First-principles data

CaHOAt in C2/m was studied in hybrid DFT (HSE06), where its minimum distance between any two atoms equals 0.968 Å. Within HISS, a (10-10)-oriented surface of scandium platinum copper germanide Sc3Pt3CuGe2 in P-62m (22.7 Å thin film) is found to have a calculated band gap of 0.00 eV. Within r2SCAN+D3(BJ), the neutral I vacancy (Vac(I)) (next to 2 Mg and 1 V) in a sheet of magnesium vanadium iodide MgVI4 (calculated in a cell of 36 atoms) is found to have a total spin magnetic moment of the cell of 19 μB and a largest local magnetic moment (spin contribution) of 3.124 μB. Within DFT (PBEsol), CoPdSi4 in R-3m is found to have a density of electronic states g(E) within roughly 0.4 eV on either side of the Fermi level of 0.204 states/eV per atom. BaSiS3 in C2/m was studied in hybrid DFT (HSE06), where its median energy of optical transitions equals 8.039 eV. Within HSE06+D3(BJ), Zn on the Sb site (Zn(Sb)) in stibioclaudetite (SbAsO3) (on 1 of 8 sublattice sites) is found to have a calculated widest band gap in the vicinity of the Fermi level of 3.108 eV, a calculated HOMO-LUMO gap of 1.317 eV, a total spin magnetic moment of the cell of 1 μB and a largest local magnetic moment (spin contribution) of 0.147 μB. A neutral Se vacancy (site 1 of 8) in Cd5Zn3Se8 in P3m1 (48-atom cell) was studied in hybrid DFT (HSE06), where its calculated widest band gap in the vicinity of the Fermi level equals 1.551 eV and its calculated HOMO-LUMO gap equals 1.551 eV. delafossite PdCoO2 was studied in DFT (r2SCAN), where its a-axis length equals 2.825 Å and its cell parameter along the c axis equals 17.75 Å. In experiments on PdCoO2 (R-3m), a = 2.83, c = 17.73 Å (3R delafossite, 300 K). AlGa3S4Se2 in Cm was studied in DFT (r2SCAN), where its enthalpy of formation equals -0.88 eV/atom. Within DFT (PBEsol), W on the Cu site (W(Cu)) in Cu3AsS4 in P-43m (on 1 of 12 sublattice sites) is found to have a ΔE_sub of 0.39 eV. A (110)-oriented surface of Ta-Ru-Fe-Al compound TaRuFeAl in F-43m (4.2 Å thin film) was studied in DFT (r2SCAN), where its net magnetization equals 0.43 μ_B/atom. Within SOGGA, a (11-20)-oriented surface of Ru-Cu compound RuCu in P-6m2 (3.9 Å thin film) is found to have a density of electronic states g(E) within roughly 0.2 eV on either side of the Fermi level of 1.594 states/eV per atom.